{"compound": "Rb2InSbTe4", "space_group": "P2/m, No. 10", "system": "on the lattice of Rb2YSbTe4", "method": "DFT-HSE06", "theoretical band gap [eV]": 0.81}
{"compound": "ordered In0.5Ga0.5As0.75Sb0.25", "space_group": "P3m1, No. 156", "system": "+1% biaxial strain in the (0001) plane", "method": "DFT-HSE06", "theoretical band gap [eV]": 0.00}
{"compound": "MnIrGa", "space_group": "I4mm, No. 107", "system": "on the lattice of MnCoGa", "method": "HSE12s", "theoretical band gap [eV]": 0.00}
{"compound": "Rb2NaAlH6", "space_group": "Fm-3m, No. 225", "method": "PBEsol+D3(BJ)", "theoretical band gap [eV]": 2.05}
{"compound": "RbH2SeI", "space_group": "Pmma, No. 51", "method": "HISS", "theoretical band gap [eV]": 4.87}
{"compound": "L12 Ni3Ge", "method": "LAK", "theoretical band gap [eV]": 0.00}
{"compound": "HfAuAl", "space_group": "P63/mmc, No. 194", "method": "optPBE-vdW", "theoretical band gap [eV]": 0.00}
{"compound": "YAlSi", "space_group": "P-6m2", "method": "HISS", "theoretical band gap [eV]": 0.00}
{"compound": "Ga4SbP3", "space_group": "P-43m", "method": "evGW@r²SCAN", "theoretical band gap [eV]": 1.29}
{"compound": "Ga3SbN3As", "space_group": "P3m1, No. 156", "system": "on the lattice of Ga3AlN3As", "method": "SCAN+rVV10", "theoretical band gap [eV]": 0.00}
{"compound": "Hf2CSi", "space_group": "P63/mmc, No. 194", "method": "mBEEF", "theoretical band gap [eV]": 0.00}
{"compound": "CuAg2SnTe4", "space_group": "I-42m, No. 121", "method": "DFT-HSE06", "theoretical band gap [eV]": 0.00}
{"compound": "Cu2CdSiSTe3", "space_group": "Cm, No. 8", "method": "DFT-HSE06", "theoretical band gap [eV]": 1.36}
{"compound": "LiBeP", "space_group": "P4/nmm, No. 129", "system": "+0.75% uniaxial strain along [001]", "method": "GW (G0W0 from PBE)", "theoretical band gap [eV]": 2.00}
{"compound": "BeAg2I2Br2", "space_group": "Fmm2, No. 42", "method": "DFT-r2SCAN", "theoretical band gap [eV]": 2.88}
{"compound": "NbWNiAl3", "space_group": "R3m, No. 160", "method": "DFT-PBEsol", "theoretical band gap [eV]": 0.00}
{"compound": "LiNbO3-type MgTiO3", "system": "-1% uniaxial strain along [11-20]", "method": "DFT-HSE06", "theoretical band gap [eV]": 5.10, "observed": "unstrained MgTiO3 (R-3): band gap 3.7 eV (298 K)"}
{"compound": "IrAlS", "space_group": "Pmn21", "system": "on the lattice of IrGaS", "method": "DFT-PBEsol", "theoretical band gap [eV]": 0.50}
{"compound": "Rb2HfCl2I4", "space_group": "C2/m, No. 12", "method": "WC", "theoretical band gap [eV]": 2.31}
{"compound": "V2W2CN3", "space_group": "Pmm2, No. 25", "method": "HSE03", "theoretical band gap [eV]": 0.00}
{"compound": "ordered BeZnS1.25Se0.75", "space_group": "R3m, No. 160", "method": "DFT-PBEsol", "theoretical band gap [eV]": 2.08}
{"compound": "Fr2AgBiBr6", "space_group": "Fm-3m", "method": "PBE0-1/3", "theoretical band gap [eV]": 3.38}
{"compound": "Na2In3Br2Cl3", "space_group": "Cm, No. 8", "method": "r²SCANh+SOC", "theoretical band gap [eV]": 2.91}
{"compound": "TiMo5", "space_group": "Cmmm, No. 65", "method": "HSE03", "theoretical band gap [eV]": 0.00}
{"compound": "LiGaCl4", "space_group": "I-4", "method": "HSEsol", "theoretical band gap [eV]": 6.37}
{"compound": "MgGeN2", "space_group": "R-3m, No. 166", "system": "+0.5% uniaxial strain along [11-20]", "method": "DFT-r2SCAN", "theoretical band gap [eV]": 2.94, "observed": "MgGeN2 (Pna21): band gap 4.28 eV (film, optical transmittance)"}
{"compound": "NiAlGe", "space_group": "F-43m, No. 216", "method": "DFT-r2SCAN", "theoretical band gap [eV]": 0.00}
{"compound": "BeZn3TeS3", "space_group": "R3m, No. 160", "method": "evGW0@r²SCAN", "theoretical band gap [eV]": 2.83}
{"compound": "CuAlSeS", "space_group": "Cc, No. 9", "method": "DFT-HSE06", "theoretical band gap [eV]": 2.67}
{"compound": "HfTa2Mo", "space_group": "P4/mmm, No. 123", "system": "on the lattice of TiTa2Mo", "method": "DFT-HSE06", "theoretical band gap [eV]": 0.00}
{"compound": "PdAu2Sn4", "space_group": "R-3m", "system": "+3% uniaxial strain along [0001]", "method": "MVS", "theoretical band gap [eV]": 0.00}
{"compound": "BeCdSeTe", "space_group": "Pmm2", "system": "+1.5% biaxial strain in the (100) plane", "method": "DFT (LDA)", "theoretical band gap [eV]": 0.77}